When Hf$_{2}$GaSb$_{3}$ (P$\bar{4}$m2) is calculated with PET-OMAD-S (machine-learned potential), the V/N is 21.6 Å³/atom.

When RbFeSe$_{2}$ (C2/c) (+1.6% (010) biaxial strain) is calculated with HSE12s, the calculated band gap is 2.36 eV.

When ordered Ti$_{1.5}$Zr$_{1.5}$MoC$_{4}$ (P3m1) is calculated with PET-OMAD-S (machine-learned potential) (remark: without LO-TO splitting), the highest phonon wavenumber at q = 0 (without LO–TO splitting) is 757 1/cm.

When ScNiSn (P63mc) is calculated with DFT-PBEsol, the frequency of the lowest Γ-point optical mode (negative values denote imaginary frequencies) is 102.7 1/cm, the phonon resistivity ρ$_{ph}$ perpendicular to c at room temperature is 45.38 μΩ cm, the phonon resistivity ρ$_{ph}$ parallel to c at room temperature is 37.83 μΩ cm, the electron-phonon interaction constant lambda is 0.728 and the mean free path of electrons at room temperature is 3.763 nm.

We ran DFT-PBEsol on ZrNiCuAl (F$\bar{4}$3m) (+1.5% (001) biaxial strain) and found that its calculated band gap is 0.00 eV.

When ordered Ga$_{0.2}$In$_{0.8}$P$_{0.4}$As$_{0.6}$ (I$\bar{4}$m2) is calculated with DFT-PBEsol, the arithmetic mean of the Voigt and Reuss shear moduli is 30.49 GPa, the VRH Young's modulus is 78.59 GPa, the C$_{11}$ is 108.6 GPa, the C$_{12}$ is 28.54 GPa, the C$_{13}$ is 48.55 GPa and the C$_{33}$ is 89.65 GPa.

We ran SevenNet-0 (machine-learned potential) on NbMoRuPt (Ama2) (remark: without LO-TO splitting) and found that its highest phonon wavenumber at q = 0 (without LO–TO splitting) is 287 1/cm.

We ran DFT-r2SCAN on Ge$_{5}$C$_{3}$ (Cm) ((001) biaxial strain, ε$_{∥}$ = +2%, ε$_{⊥}$ = 0) (remark: without LO-TO splitting) and found that its highest phonon wavenumber at q = 0 (without LO–TO splitting) is 830 1/cm.

When ordered In$_{0.6}$Al$_{0.4}$Sb$_{0.4}$As$_{0.6}$ (R3m) is calculated with DFT (LDA) (remark: doubtful: it includes the strain energy of another functional's geometry), the formation energy per atom is -0.17 eV per atom.

We ran DFT-PBEsol on ZnSe (P42/mnm) and found that its V/N is 23.5 Å³/atom. In experiments on ZnSe (F-43m), the volume is 22.76 Å³/atom (diffraction).

We ran DFT (LDA) on Na$_{2}$HgBr$_{3}$Cl (Cm) (remark: doubtful: it includes the strain energy of another functional's geometry) and found that its formation energy per atom is -1.29 eV per atom.

We ran DFT-r2SCAN on WTaGe2Si2 (Amm2) and found that its electron-phonon interaction constant lambda is 0.246 and its mean free path of electrons at room temperature is 13.19 nm.

We ran PBEsol+SOC on BaNi$_{2}$P$_{2}$ (I4/mmm) (+3.6% (001) biaxial strain) and found that its electronic density of states near the Fermi level (within about 0.2 eV) is 0.698 states/eV per atom.

When ordered K$_{0.2}$Na$_{0.8}$I (R$\bar{3}$m) is calculated with DFT-HSE06, the formation energy per atom is -1.51 eV per atom.

We ran DFT-r2SCAN on HfPt$_{3}$B (Pm$\bar{3}$m) and found that its electronic density of states near the Fermi level (within about 0.2 eV) is 0.726 states/eV per atom.

We ran GFN1-xTB (tight binding) on HfSi$_{3}$C$_{4}$ (P$\bar{4}$m2) and found that its V/N is 12.5 Å³/atom.